Relaxed structures from a DFT study of interstitial P in Ga2O3 (R-3c)

They can include metastable forms and reference structures, such as a clean host or a free molecule. Learned potentials proposed many of the starting structures, and made any amorphous part.

A periodic cell (Ga32O48P, charge -1), relaxed in r2SCAN with forces of up to 0.12 eV/Å left:
81
Lattice="-4.9855 -8.6352 0 -9.971 0 0 -4.9855 -2.8784 -8.9624" pbc="T T T"
Ga -9.958 -8.595 -8.666
Ga -14.945 -8.659 -8.638
Ga -12.434 -4.335 -8.63
Ga -7.344 -4.262 -8.462
O -11.695 -11.104 -8.142
O -8.935 -10.012 -7.851
O -11.68 -8.692 -7.875
O -6.471 -5.91 -7.893
O -13.998 -10.069 -7.809
O -16.67 -8.798 -7.817
O -14.124 -7.121 -7.824
O -9.193 -7.059 -7.824
O -11.427 -5.749 -7.814
O -14.149 -4.463 -7.843
O -9.134 -4.426 -7.777
O -11.692 -2.752 -7.824
Ga -4.907 -2.791 -7.158
Ga -7.489 -7.252 -6.988
Ga -12.372 -7.224 -6.985
Ga -9.968 -2.868 -6.989
O -6.327 -3.802 -6.557
Ga -12.426 -10.106 -6.498
Ga -17.432 -10.093 -6.383
Ga -14.84 -6.038 -6.445
Ga -10.007 -5.776 -6.418
O -15.731 -10.224 -5.553
O -10.717 -10.158 -5.628
O -13.191 -8.555 -5.586
O -8.237 -8.554 -5.567
O -15.971 -7.387 -5.595
O -10.923 -7.231 -5.576
O -13.094 -5.957 -5.596
O -8.343 -6.009 -5.559
O -10.737 -4.203 -5.568
O -13.424 -2.898 -5.631
O -8.546 -2.821 -5.553
P -5.828 -4.518 -5.213
Ga -9.961 -8.649 -4.762
Ga -14.907 -8.688 -4.737
Ga -7.881 -4.379 -4.705
Ga -12.492 -4.326 -4.747
Ga -12.432 -7.21 -4.172
Ga -7.452 -7.24 -4.132
Ga -10.061 -2.822 -4.15
Ga -5.022 -2.818 -4.047
O -14.175 -7.329 -3.372
O -6.486 -8.672 -3.3
O -11.476 -8.632 -3.318
O -9.218 -7.325 -3.34
O -11.685 -5.639 -3.345
O -9.081 -4.279 -3.289
O -11.732 -2.985 -3.312
O -9.234 -1.303 -3.302
O -4.225 -1.303 -3.325
O -3.918 -4.332 -3.245
O -6.756 -2.918 -3.158
O -6.75 -5.78 -3.102
Ga -9.99 -5.776 -2.496
Ga -4.937 -5.778 -2.484
Ga -7.502 -1.389 -2.458
Ga -2.503 -1.432 -2.422
Ga -14.962 -8.633 -1.921
Ga -9.976 -8.632 -1.928
Ga -12.447 -4.307 -1.892
Ga -7.409 -4.28 -1.9
O -8.257 -8.739 -1.157
O -13.214 -8.752 -1.099
O -10.715 -7.068 -1.097
O -5.643 -7.032 -1.121
O -13.394 -5.756 -1.074
O -8.481 -5.702 -1.096
O -10.706 -4.461 -1.101
O -5.679 -4.406 -1.081
O -3.208 -2.726 -1.068
O -8.236 -2.761 -1.044
O -10.936 -1.426 -1.048
O -5.937 -1.401 -1.028
Ga -7.469 -7.139 -0.457
Ga -12.433 -7.194 -0.265
Ga -9.966 -2.884 -0.273
Ga -4.915 -2.834 -0.259
